Simulation summary

SrBi2O4 (C2) by optB86b-vdW => computed band gap 1.7 eV
nickel indium germanide (NiInGe) (R-3m) by r2SCAN => computed band gap 0.0 eV
Al2SiO5 (Cmc21) by r2SCAN => computed band gap 4.8 eV [measured: Al2SiO5 (Pnma): band gap = 9.1 eV (single crystal, XPS valence edge plus core-level electron energy loss onset)]
zirconium cobalt gallium silicide (Zr3Co3GaSi2) (Pnma) by r2SCAN => computed band gap 0.0 eV
B2 Fe1 O6 Ru1 (R-3) by r2SCAN+U => computed band gap 0.7 eV
Fe6ScGa2Ir3O18 (P-31m) by HSE06 => computed band gap 1.1 eV
As2 Mn6 Te3 (Cmme) by r2SCAN+rVV10 => computed band gap 1.0 eV
Cu-Al compound CuAl (P2_13) by r2SCAN => computed band gap 0.0 eV [measured: CuAl (body-centered orthorhombic): band gap = 0 eV (metallic, no gap)]
Sb1 Te4 Ti1 (P1) by r2SCAN+rVV10 => computed band gap 0.0 eV
cesium copper iron selenide (CsCuFe2Se4) (Pma2) by r2SCAN => computed band gap 0.9 eV
bismuth niobium oxide (BiNbO4) (P3_121) by HSE06 => computed band gap 4.6 eV [measured: BiNbO4 (Pnna): optical gap = 3.08 eV (at an unstated temperature, by diffuse reflectance, on a polycrystal)]
tin niobium oxide (SnNbO3) (C2/c) by r2SCAN+rVV10 => computed band gap 0.0 eV